Calculated properties

- FeSi-type CoGe (001) surface, 9.3 Å thick film: optB86b-vdW (remark: doubtful: it includes the strain energy of another functional's geometry) γ_surf 1.64 J/m²
- cubic CoSbS in P213: PBE (remark: doubtful: it includes the strain energy of another functional's geometry) formation enthalpy -0.35 eV/atom
- cubic ordered Na0.75Li0.25H in Pm-3m: r²SCAN+D4 (remark: doubtful: the cell and its end members may not have kept one structure) mixing enthalpy with respect to Fm-3m LiH and Fm-3m NaH 41.28 meV atom⁻¹
- 2H-WSe2 in P63/mmc, phosphorus at the selenium position (P(Se)), 1/16 substitution: PET-OMat-S+D3(BJ) (machine-learned potential) substitution energy E_sub 0.87 eV
- orthorhombic BaSnGe2 (001) surface in Cmcm, 7.8 Å thick film: LDA (remark: doubtful) electronic DOS g(EF) 0.140 states/eV per atom
- CaSn in Cmcm, (010) surface, 16.9 Å film: PET-OMat-S (machine-learned potential) γ_surf 0.38 J/m²
- Nb8CN7 in P-3m1: PBE N(E) within ~0.4 eV of EF 0.273 states/eV per atom, mixing enthalpy with respect to P63/mmc NbN and P63/mmc NbC -13.87 meV atom⁻¹
- monoclinic WSTe in Pm: PET-MAD-S 1.6 (machine-learned potential) (remark: doubtful: it includes the strain energy of another functional's geometry) formation enthalpy -0.38 eV/atom
- cubic SmAgCu4 in F-43m, lead at the silver position (Pb(Ag)), 1/4 substitution: PET-OMat-S (machine-learned potential) (remark: not the ground state) substitution energy E_sub -0.07 eV
- trigonal Mg2CdZn3Se6 in P31m: LDA formation enthalpy -0.81 eV/atom
- fluorite CdF2 in Fm-3m, (110) surface, 7.5 Å film: HSE06@PBE CBM depth below vacuum 3.84 eV; vs experimental value: CdF2 (fluorite, Fm-3m): electron affinity 4 eV (single crystal, photoemission yield)
- R8 Ge in R-3, neutral carbon interstitial (C(i)), 32-atom cell, μi = μi(pure element): PET-OMat-S (machine-learned potential) E_f 2.89 eV
- orthorhombic GeS in Pnma, sheet, 1 layer: LDA+SOC CBM depth below vacuum 3.67 eV; vs experimental value: GeS (Pnma): electron affinity 4.11 eV (photoemission ionisation energy minus band gap)
- galena (PbS) in Fm-3m, neutral S-on-Pb antisite, 32-atom cell, Pb-rich: MACE-MPA-0 (machine-learned potential) E_f 3.74 eV
- monoclinic ordered Sb2Te2.5Se0.5 (010) surface in Cm, 8.5 Å thick film: PBEsol VBM depth below vacuum 4.87 eV
- trigonal ordered Hf0.5Zr0.5S2 in P-3m1: rev-vdW-DF2 unit cell dimension a 3.634 Å, c-axis length 11.63 Å
- tetragonal HfGeO4 in I41/a, neutral hafnium-on-germanium antisite (Hf(Ge)), 24-atom cell, μi = μi(pure element): PBE (remark: doubtful) E_f -5.08 eV
- hexagonal Ca3VCAs2 in P-6m2: PBEsol N(E) within ~0.4 eV of EF 0.610 states/eV per atom, electron spin polarization in an energy window around EF 26.66 %, largest local magnetic moment (spin contribution) 1.934 Bohr magnetons
- orthorhombic ordered Sc0.4In0.4Al0.2N (010) surface in Imm2, 4.6 Å thick film: AM05 computed smallest valence-to-conduction band gap at the same k-point 0.984 eV
- SrSnP in P4/nmm: PBEsol atomic volume 27.7 A^3/atom
- La2Si3N4O3 in P-421m, B substituting for Si (next to 4 N), 8.33% B: PBE+D3 total magnetization of the cell 1 Bohr magnetons, largest local magnetic moment (spin contribution) 0.177 Bohr magnetons
- orthorhombic Ru2P (010) surface in Pnma, 7.7 Å thick film: PBE E_vac − EF 4.87 eV
- normal spinel Mg2SnO4 in Fd-3m: r²SCAN polycrystalline shear modulus in the Voigt-Reuss-Hill approximation 73.86 GPa, Young's modulus (Voigt–Reuss–Hill average) 192.1 GPa, elastic constant C11 216.7 GPa, elastic constant C12 132.8 GPa, elastic constant C44 107.8 GPa, Poisson's ratio (Hill) 0.301
- GeTiO3, aluminum at the germanium position (Al(Ge)) in a sheet, 1/6 substitution: LDA computed widest band gap in the vicinity of the Fermi level 1.751 eV, computed gap between the highest occupied and lowest unoccupied levels 0.017 eV
- Al2SbAs in P4mm, sheet, 3 layers: PBE+D3(BJ) N(E) within ~0.2 eV of EF 0.091 states/eV per atom
- orthorhombic ordered Si0.5Ge0.5 (100) surface in Pmma, film thickness: 4.0 Å, termination: H: PET-OMat-S (machine-learned potential) excess energy per unit surface area vs. the bulk and free H2 molecules 0.151 J/m²
- zinc-blende FeN (110) surface in F-43m, 22.1 Å thick film: PBEsol (remark: doubtful) E_vac − EF 5.07 eV
- GeSc2Se2Te2 in Imm2, (010) surface, 11.4 Å film: PBEsol γ_surf 0.29 J/m²
- AlN, neutral vacancy on the aluminum sublattice (V(Al)), 36-atom host supercell: r²SCAN+D3(BJ) largest local magnetic moment (spin contribution) 0.461 Bohr magnetons
- monoclinic In3Ga3Se4Te2 in Cm, 2D sheet, 1-layer slab: PET-OMat-S+D3(BJ) (machine-learned potential) energy of cleavage 0.30 J/m²
- HfN in P63/mmc, (10-10) surface, 5.4 Å film: PBE E_vac − EF 3.85 eV; vs experimental value: HfN (Fm-3m): work function 3.7 eV
- orthorhombic ordered SrBiO2Br0.5Cl0.5 in Amm2: HSE06+D3(BJ) computed band-gap energy 4.34 eV